| crystal | space group | case | experiment | functional | remark | result |
|---|---|---|---|---|---|---|
| InGaSbAs | I2$_1$2$_1$2$_1$, #24 | - | - | GGA-PBE | - | volume 29.7 Å³ per atom |
| lead nickel oxide PbNi$_2$O$_3$ | Cmmm, #65 | 2 GPa | - | r²SCAN | - | lattice constant a 3.715 Å; lattice constant b 11.62 Å; lattice constant c 3.667 Å; density 7.816 g/cm³; mean distance to the nearest neighbour 1.993 Å; shortest distance from Ni to its first shell of neighbours 1.865 Å |
| lithium chromium titanate | Imma, #74 | biaxially strained by +2.4% in the (010) plane, cell otherwise fixed | - | GGA-PBEsol | - | mean distance to the nearest neighbour 1.982 Å; shortest distance from Cr to its first shell of neighbours 1.993 Å; longest distance from Cr to its first shell of neighbours 2.011 Å |
| Mn-Fe-Pd-Ni compound MnFe$_2$Pd$_2$Ni$_7$ | Pmm2, #25 | uniaxial [010] strain of -1.6% | - | SevenNet-l3i5 (machine-learned potential) | - | energy relative to the unstrained cell 1.187 meV/atom; uniaxial stress, positive in tension -1.942 GPa |
| Mg2HfGeO6 | R3 | - | - | RPBE | doubtful | hole mass (harmonic mean over directions) 5.059 m_e |
| Si$_5$C$_3$Ge$_2$ | I$\bar{4}$m2, #119 | uniaxial [001] strain of +1.2% | - | GGA-PBEsol | - | computed band gap 0.00 eV |
| scandium tantalate | P2$_1$/c, #14 | - | - | r2SCAN+rVV10 | - | electron effective mass 1.42 electron masses |
| B$_6$N$_5$P | R32, #155 | 1 GPa | - | rSCAN | - | computed smallest direct gap 2.259 eV |
| PZT 50/50 | P4mm, #99 | - | - | rSCAN | doubtful: it includes the strain energy of another functional's geometry | energy relative to the P4/mmm structure -50.99 meV/atom |
| ordered Ge$_{0.125}$Si$_{0.875}$ | R3m, #160 | biaxial ε$_∥$ = +1.6%, (0001) plane | - | HSE | - | computed smallest direct gap 1.594 eV |
| tantalum niobium oxide TaNbO$_5$ | Pm, #6 | biaxial ε$_∥$ = +2.4%, (001) plane | - | GGA-PBEsol | - | volume 14.2 Å³ per atom |
| orthorhombic tridymite (silicon dioxide) | C222$_1$, #20 | - | volume = 15.08 Å³/atom (diffraction) | LDA | - | volume 12.8 Å³ per atom |
| SnGe4SiN8 | C2/m | - | - | PET-OMat-S (machine-learned potential) | - | formation energy -0.07 eV per atom |
| BiSbS$_3$ | Immm, #71 | - | - | r2SCAN+D3(BJ) | - | lattice constant a 4.379 Å; lattice constant b 5.123 Å; lattice constant c 21.89 Å; density 5.775 g/cm³; mean distance to the nearest neighbour 2.644 Å; shortest distance from S to its first shell of neighbours 2.561 Å |
| tantalum titanium silicide TaTi$_3$Si$_4$ | Pmmm, #47 | biaxial ε$_∥$ = +3%, (001) plane | - | r²SCAN | - | lattice constant a 3.687 Å; lattice constant b 4.508 Å; lattice constant c 7.327 Å; density 5.957 g/cm³; mean distance to the nearest neighbour 2.593 Å; shortest distance from Ta to its first shell of neighbours 2.621 Å |
| LiCH$_3$O$_3$ | Pna2$_1$, #33 | biaxially strained by -1.5% in the (001) plane, cell otherwise fixed | - | PBEsol+D3 | - | computed smallest direct gap 5.167 eV |
| CuPt-ordered InP$_{0.5}$As$_{0.5}$ | - | biaxially strained by +3% in the (0001) plane, cell otherwise fixed | - | GGA-PBE | - | lowest optical phonon at the zone centre (negative if imaginary) 49.77 cm⁻¹ |
| tantalum molybdenum carbide Ta$_3$Mo$_3$C$_4$ | P3m1, #156 | biaxial ε$_∥$ = +1.6%, (0001) plane | - | GGA-PBE | - | volume 12.6 Å³ per atom |
| manganese tantalate | P4$_2$/mnm, #136 | in the MgTa$_2$O$_6$ lattice | - | GGA-PBEsol | - | largest spin moment on one atom 3.913 μB |
| Zn2Cd2SeTe3 | R3m | - | - | r2SCANh | - | computed smallest direct gap 1.402 eV |
| barium platinum germanide BaPtGe | P2$_1$3, #198 | in the BaPtSi lattice | - | GGA-PBE | - | density of states within about 0.4 eV of the Fermi level 0.275 states/eV per atom |
| corundum-type indium(III) oxide | R$\bar{3}$c, #167 | - | highest zone-centre phonon = 590 cm⁻¹ (the highest Raman-active mode, of Eg symmetry, at room temperature, by Raman scattering, on a powder) | GGA-PBEsol | without LO-TO splitting | highest zone-center phonon 589 cm⁻¹ |
| TiSSe | - | 2D form | - | PET-OMat-S (machine-learned potential) | - | formation energy -1.09 eV per atom |
| scandium tantalum hydride ScTaH$_2$ | Pmmm, #47 | - | - | GGA-PBE | - | density 8.216 g/cm³; mean distance to the nearest neighbour 1.941 Å; lattice constant a 3.055 Å; lattice constant b 3.063 Å; lattice constant c 4.923 Å; mean distance from the Ta site to its 4 nearest neighbours 1.917 Å |